crystal & symmetry & system & theory & remark & WF [eV] & lab value \\
\hline
WMo2 & I4/mmm & (001) surface, 9.4 Å film & PBE & - & 3.80 & - \\
trigonal Ti$_4$Al$_2$CN & P$\bar{3}$m1, trigonal & (10$\bar{1}$0) surface, 5.2 Å thick film & PBEsol & - & 4.26 & - \\
C1b NiMnSb & - & (110) surface, 4.1 Å thick film & PBEsol & - & 4.46 & - \\
orthorhombic WTe$_2$ & - & sheet, 3L & PBE+D3(BJ) & - & 4.34 & WTe2 (Pmn21): work function = 4.9 eV ((001) face, laser ARPES) \\
hexagonal Mo$_3$CrN$_4$ & P$\bar{6}$m2, hexagonal & (11$\bar{2}$0) surface, 4.2 Å thick film & PBEsol & doubtful & 4.15 & - \\
orthorhombic TiCu$_2$ & Cmcm, orthorhombic & (001) surface, 10.9 Å thick film & PBEsol & - & 4.60 & - \\
Ni2GeSi & Pmn21 & (100) surface, 5.0 Å film & PBEsol & - & 4.62 & - \\
tetragonal WCu & P4/mmm, tetragonal & (110) surface, 14.9 Å thick film & PBE & - & 4.41 & - \\
YbSi & Cmcm & (001) surface, 9.6 Å film & PBEsol & - & 3.53 & - \\
Ca$_2$CuO$_2$Br$_2$ & - & neutral bromine vacancy defect in a sheet, simulation box of 28 atoms & PBEsol & doubtful & 4.69 & - \\
trigonal HfTe$_2$ & P$\bar{3}$m1, trigonal & sheet, 2L & RPBE & - & 4.64 & - \\
monoclinic IrPt & C2/m, monoclinic & (100) surface, 13.5 Å thick film & PBE & - & 5.56 & - \\